Simulation summary

## CsTiO6I (space group P312, No. 149)
DFT (PBEsol) results
static permittivity: 10.2

## Ag3Pd (space group Pm-3m, No. 221), lattice fixed to that of Ag3Cu
vdW-DF3-opt1 results
remark: without LO-TO splitting
top optical phonon: 211 cm-1

## CdSnAsSb (space group R3m)
BEEF-vdW results
energy of formation: -0.06 eV/atom

## MgCu2SnOSe3 (space group Cm)
DFT (PBEsol) results
elastic Debye temperature: 236.5 K

## SnCl3Br (space group Pmn21, No. 31), at 3 gigapascals
rVV10 results
volume: 26.7 Å³/atom

## CaTlSbBr2Cl4 (space group C2, No. 5), uniaxially strained by -3% along [001]
HSE06 hybrid DFT results
theoretical smallest direct gap: 3.893 eV

## NbWSi2C4 (space group P3m1, No. 156)
DFT (PBEsol) results
bulk modulus: 222 GPa

## BaCoCu2O4 (space group P4/mmm, No. 123)
DFT (PBEsol) results
energy of formation: -1.20 eV/atom

## 8H-silicon carbide (space group P63mc, No. 186), at 5 gigapascals
r2SCAN meta-GGA results
volume: 10.1 Å³/atom
expt.: SiC (8-layer polytype, P63mc) at ambient pressure: volume = 10.34 Å³/atom (diffraction)

## BaZn3Ga (space group I4mm)
DFT (PBEsol) results
elastic constant C33: 71.04 GPa
elastic constant C44: 32.70 GPa
Poisson's ratio (Hill average): 0.299
longitudinal speed of sound in a polycrystal: 3.689 km/s
transverse speed of sound in a polycrystal: 1.974 km/s
elastic Debye temperature: 237.4 K

## In3GaSe4 (space group R3m), +3% biaxial strain in the (0001) plane, other dimensions held
HSE06+D3(BJ) results
theoretical smallest direct gap: 0.625 eV
energy relative to the unstrained cell: 15.06 meV/atom
mean in-plane stress, positive in tension: 2.811 GPa

## NaLiZnSnSe4 (space group Pc), on the lattice of NaLiZnGeSe4
DD-r2SCANH results
theoretical band gap: 3.13 eV

## ordered Rh2Ga0.5Al0.5Sn (space group Pmmm, No. 47)
r2SCAN meta-GGA results
remark: without LO-TO splitting
top optical phonon: 277 cm-1

## Ga2AlP3 (space group Pmm2)
DFT (PBEsol) results
remark: without LO-TO splitting
top optical phonon: 446 cm-1

## Sr4ZnCdBi4 (space group Cm), +1.2% biaxial strain in the (001) plane
r2SCAN meta-GGA results
volume: 35.2 Å³/atom

## VGa (space group Cmcm, No. 63), (001)-plane biaxial strain: -1.5%
r2SCAN meta-GGA results
lowest optical phonon at the zone centre (negative if imaginary): 38.88 cm⁻¹